DFT results

With DFT-PBEsol, we obtain for tetragonal Cd2SiS4 [I-42m] ([100] axis strained by +3%, remaining dimensions unchanged) a static k value of 9.3.

Calculations on Ga2AlAsS3 [Cm] with DFT-PBEsol (remark: doubtful) yield a static k value of 10.4.

With DFT-PBEsol, we obtain for monoclinic ordered Al3.5Ga0.5CO4 [Cm] a static k value of 6.5.

Calculations on rhombohedral SnSrNa2I6 [R3] with DFT-r2SCAN yield a static k value of 10.7.

Experiment gives MgMoO4 (C2/m) a static permittivity of 7 (polycrystal, microwave measurement). With DFT-PBEsol, we obtain for tetragonal magnesium molybdate [I4_1/a] a static k value of 19.4.

With DFT-r2SCAN, we obtain for monoclinic Sr2CN2BrI [Cm] (using the Ba2CN2BrI cell parameters) a static k value of 9.9.

Experiment gives unstrained Bi2O3 (P21/c) a static permittivity of 18.2 (298 K, at 2 MHz). With DFT-r2SCAN, we obtain for alpha-Bi2O3 [P21/c] (+1.6% biaxial strain in the (001) plane) a static k value of 31.1.

Calculations on hexagonal boron antimonide [P6_3mc] with DFT-PBEsol (remark: doubtful) yield a static k value of 11.7.

Calculations on monoclinic strontium metavanadate [C2/m] with DFT-PBEsol yield a static k value of 24.5.

With DFT-PBEsol, we obtain for monoclinic Bi3K3Te2SSe3 [Cm] (remark: doubtful) a static k value of 32.8.

With DFT-PBEsol, we obtain for Mg2Cd2STe3 [Cm] (-2.4% biaxial strain in the (001) plane) (remark: doubtful) a static k value of 9.4.

With DFT-PBEsol, we obtain for tetragonal PbSr4Te5 [I4/m] a static k value of 24.7.

Calculations on InGaAl4P6 [P3m1] with DFT-r2SCAN yield a static k value of 10.3.

With DFT-PBEsol, we obtain for CsNaS [P63/mmc] a static k value of 12.4.

Experimentally, unstrained SrSnO3 (Pnma) has a static permittivity of 12 (ceramic). Calculations on orthorhombic strontium tin oxide [Cmcm] (+0.8% [100] uniaxial strain) with DFT-r2SCAN yield a static k value of 12.0.

In experiments on ZnS (phase not stated), the static permittivity is 8.6 (at 94 GHz). Calculations on hexagonal zinc monosulfide [P6_3mc] with DFT-PBEsol yield a static k value of 9.0.

With DFT-PBEsol, we obtain for Ba2BiTaO6 [C2/m] (-2% uniaxial strain along [001]) a static k value of 75.7.

With DFT-r2SCAN, we obtain for hexagonal CdBaPH [P6_3mc] (using the BaCaPH cell parameters) (remark: doubtful) a static k value of 18.8.

With DFT-r2SCAN, we obtain for MgZn5S4Se2 [P3m1] (+2% biaxial strain in the (0001) plane) a static k value of 8.9.

Calculations on tetragonal SnSrLi2Se4 [I-42m] with DFT-PBEsol yield a static k value of 11.9.

As measured, AgCl (Fm-3m) has a static permittivity of 11.2 (293 K, at 10 kHz). With r2SCAN+D3(BJ), we obtain for rock salt silver monochloride a static k value of 10.1.

With r2SCAN+D4, we obtain for CaMgSi2N4 [I-4] a static k value of 11.5.

With r2SCAN+D4, we obtain for tetragonal CuSr2LiO4 [P4/mmm] (remark: doubtful) a static k value of 13.7.

Calculations on cubic ZrAg3NaSe4 [P-43m] (+2% (111) biaxial strain, out-of-plane dimension fixed) with DFT-PBEsol yield a static k value of 7.7.